Q: What does PBE give for TaSi3C3Sn [Pmm2] (same cell size and shape as GeSi3C3Sn)?
A: The DOS within ~0.2 eV of EF is 0.227 states/eV per atom.

Q: What does PBE give for Na2H4NiSe2O10 [P-1] (+1% (100) biaxial strain)?
A: The largest single-site spin moment (m_max) is 1.607 Bohr magnetons, the ΔE vs. the undeformed cell is 0.294 meV/atom and the average in-plane stress (σxx + σyy)/2 (tensile > 0) is 0.726 GPa.

Measurements on Zn3Nb (Pm-3m) find a volume of 15.22 Å³/atom (diffraction).
Task: estimate the SevenNet-l3i5 (machine-learned potential) result for L12 Zn3Nb.
Answer: V/N 15.4 Å^3/atom

Task: estimate the PBE result for InAlN2 [P3m1] (remark: doubtful: it includes the strain energy of another functional's geometry).
Answer: ΔHf -0.69 eV/atom

Task: estimate the HSE06 result for a sheet of InB2N3 (+3% uniaxial strain in its plane, at right angles to a shortest lattice vector, other dimensions held).
Answer: calculated minimum direct energy gap 4.267 eV

Q: What does PBE give for Ni7PdGe4Si4 [Pm] (+1.5% (001) biaxial strain)?
A: The DOS within ~0.4 eV of EF is 0.338 states/eV per atom, the ΔE vs. the undeformed cell is 3.290 meV/atom and the average in-plane stress (σxx + σyy)/2 (tensile > 0) is 2.495 GPa.

Task: estimate the WC result for alpha-VSr2O4.
Answer: total magnetic moment per atom 0.12 Bohr magnetons per atom

Task: estimate the PBE result for Mn12Tb2Si7 [P-6].
Answer: unit-cell edge length a 9.674 angstrom and unit-cell parameter c 3.578 angstrom

In the lab, unstrained NiSe (mäkinenite (γ), R3m) shows a density of 7.22 g/cm³ (calculated from X-ray cell).
Q: What does r2SCAN give for NiSe [P42/mmc] (+3% uniaxial strain along [001])?
A: The unit-cell edge length a is 3.446 angstrom, the unit-cell parameter c is 6.251 angstrom, the crystal density is 6.158 g cm⁻³, the mean nearest-neighbor separation is 2.326 angstrom, the smallest first-neighbour distance of nickel is 2.326 angstrom and the distance from Ni to its farthest first-shell neighbor is 2.326 angstrom.

Q: What does SevenNet-l3i5+D3(BJ) (machine-learned potential) give for Se [P3121] ((0001) plane strained biaxially by -2.4%, remaining dimensions unchanged)?
A: The ΔE vs. the undeformed cell is 5.695 meV/atom and the average in-plane stress (σxx + σyy)/2 (tensile > 0) is -1.630 GPa.

Experimentally, Sn2S3 (Pnma) has a = 8.878, b = 3.751, c = 14.02 Å (diffraction, on the paper's own axes). Experimentally, unstrained Sn2S3 (ottemannite, Pnma) has a density of 4.87 g/cm³ (synthetic).
Q: What does rVV10 give for ottemannite Sn2S3 (+2% (010) biaxial strain)?
A: The unit-cell edge length a is 9.208 angstrom, the lattice parameter b is 3.825 angstrom, the unit-cell parameter c is 14.35 angstrom, the crystal density is 4.385 g cm⁻³, the mean nearest-neighbor separation is 2.615 angstrom and the smallest first-neighbour distance of tin is 2.565 angstrom.

Task: estimate the PBE result for IrPdNi2Si4 [Pm].
Answer: ΔHf -0.54 eV/atom